Task: estimate the rSCAN result for ordered Si0.5Sn0.5 (space group P6_3/mmc, hexagonal).
Answer: ⟨vF⟩ 10.92 10⁵ m/s

Q: What does DFT-HSE06 give for h-BN (space group P63/mmc)?
A: The computed smallest direct gap is 4.819 eV.
Measurements on BN (hexagonal (h-BN), P63/mmc) find a smallest direct gap of 6.4 eV (film, 300 K, photocurrent spectroscopy).

Task: estimate the DFT-PBEsol result for YAg2 (space group P6/mmm).
Answer: heat of formation -0.3 eV per atom
When YAg2 (I4/mmm) is measured, the formation enthalpy is -79.8 kJ/mol (high-temperature direct synthesis calorimetry).

Q: What does CHGNet 0.3.0 (machine-learned potential) give for TiW (space group Cmmm, orthorhombic)?
A: The V/N is 16 Å³/atom.

Task: estimate the DFT-PBE result for ordered PbSe0.25S0.75 (space group Pm-3m, cubic) (under biaxial strain of +2.4% in the (001) plane).
Answer: V/N 29 Å³/atom

Task: estimate the HSE06@PBE result for LiPO3 (space group R3m).
Answer: computed VBM–CBM gap 5.1 eV

Task: estimate the MACE-MPA-0 (machine-learned potential) result for Fe2Co2PdPtMnNi (space group R3m, rhombohedral) (under an applied pressure of 6 GPa).
Answer: V/N 12 Å³/atom

Q: What does DFT-PBE give for HfZrN2 (space group C2/m) (+1.6% biaxial strain in the (010) plane)?
A: The density of electronic states g(E) within roughly 0.2 eV on either side of the Fermi level is 0.308 states/eV per atom.

Task: estimate the CHGNet 0.3.0 (machine-learned potential) result for Zn2As2O7 (space group C2/m) (+1% uniaxial strain along [010]).
Answer: V/N 12 Å³/atom
As measured, unstrained Zn2As2O7 (C2/c) has a volume of 12.13 Å³/atom (240 K, diffraction).

Q: What does PET-MAD-S 1.6 (machine-learned potential) give for a two-dimensional (2D) nanosheet of Sb2Te3 (remark: without LO-TO splitting)?
A: The ω_max(Γ) is 179 cm^-1.

Task: estimate the DFT-PBE result for IrCo2Ni (space group Pmmm, orthorhombic) (under +3.6% shear between [010] and [001]) (remark: not the ground state).
Answer: net magnetization 1.0 μB/atom

Task: estimate the r2SCANh result for Y2HfGeO7 (space group Cm, monoclinic) (under an applied pressure of 10 GPa).
Answer: computed VBM–CBM gap 3.9 eV

Q: What does DFT-PBEsol give for Pb3Ti2SnO9 (space group P4mm, tetragonal)?
A: The heat of formation is -2.1 eV per atom.

Q: What does DFT (LDA) give for InAl2 (space group I4/mmm)?
A: The density of electronic states g(E) within roughly 0.2 eV on either side of the Fermi level is 0.417 states/eV per atom and the ⟨vF⟩ is 12.10 10⁵ m/s.

Q: What does DFT-PBEsol give for HfSnO4 (space group P-4m2, tetragonal)?
A: The computed smallest direct gap is 1.707 eV.

Task: estimate the DFT-PBE result for WIrCoAl (space group P4mm).
Answer: density of electronic states g(E) within roughly 0.2 eV on either side of the Fermi level 0.425 states/eV per atom and ⟨vF⟩ 4.421 10⁵ m/s

Task: estimate the MACE-MPA-0 (machine-learned potential) result for Zn2PI (space group R-3m, rhombohedral) (remark: without LO-TO splitting).
Answer: ω_max(Γ) 194 cm^-1

Task: estimate the DFT (LDA) result for 1T-TiSe2.
Answer: density of electronic states g(E) within roughly 0.2 eV on either side of the Fermi level 0.326 states/eV per atom and ⟨vF⟩ 3.935 10⁵ m/s

Task: estimate the rVV10 result for GeCr2SiTe6 (space group R3).
Answer: net magnetization 0.6 μB/atom

Q: What does PBE+U give for Pt2HgV2O8 (space group Fddd, orthorhombic)?
A: The heat of formation is -1.5 eV per atom.

Task: estimate the GW (G₀W₀@PBE) result for ordered Sn0.5Ge0.5Se (space group Pmc2_1, orthorhombic).
Answer: computed VBM–CBM gap 0.9 eV

Task: estimate the DFT (LDA) result for SbVS4 (space group P6_3/mmc, hexagonal) (ferromagnetic configuration).
Answer: net magnetization 0.1 μB/atom

Q: What does RPBE+D3 give for SnSi2C3 (space group P3m1, trigonal)?
A: The V/N is 13 Å³/atom.

Q: What does DFT (LDA) give for ordered SnS0.25Se0.75 (space group Pm, monoclinic) (under an applied pressure of 2 GPa)?
A: The computed VBM–CBM gap is 0.5 eV.
Experiment gives SnS0.25Se0.75 (alloy, Pnma) at ambient pressure a band gap of 0.99 eV (77 K).

Task: estimate the SevenNet-0 (machine-learned potential) result for Ba3Ru2O7 (space group I4/mmm, tetragonal).
Answer: compression modulus 98 GPa

Q: What does LAK give for breithauptite (NiSb)?
A: The density of electronic states g(E) within roughly 0.2 eV on either side of the Fermi level is 0.406 states/eV per atom and the ⟨vF⟩ is 7.595 10⁵ m/s.

Q: What does DFT-PBEsol give for NaBiZr2O6 (space group R3, rhombohedral) (under biaxial strain of -1% in the (10-10) plane)?
A: The strain energy per atom is 1.693 meV/atom and the mean biaxial stress (tension positive) is -2.033 GPa.

Q: What does DFT-PBE give for Mo2PtAg (space group Pmm2, orthorhombic)?
A: The density of electronic states g(E) within roughly 0.2 eV on either side of the Fermi level is 0.631 states/eV per atom and the ⟨vF⟩ is 3.644 10⁵ m/s.

Task: estimate the WC result for Ga2AlSb3 (space group I-4m2, tetragonal).
Answer: computed VBM–CBM gap 0.3 eV

Task: estimate the revPBE result for Sc2InN3 (space group P-3m1, trigonal) (under an applied pressure of 1.5 GPa).
Answer: harmonic mean of the directional hole effective masses 0.423 m_0

Q: What does DFT-HSE06 give for WO3 (space group Pm-3m, cubic) (under biaxial strain of +1% in the (001) plane)?
A: The computed smallest direct gap is 2.605 eV.
Experiment gives unstrained WO3 (P21/c) a smallest direct gap of 3.5 eV (direct optical gap, photoelectrochemical).

Q: What does DFT-r2SCAN give for Au2PbP2 (space group Cmcm) (+0.75% biaxial strain in the (010) plane)?
A: The density of electronic states g(E) within roughly 0.2 eV on either side of the Fermi level is 0.336 states/eV per atom.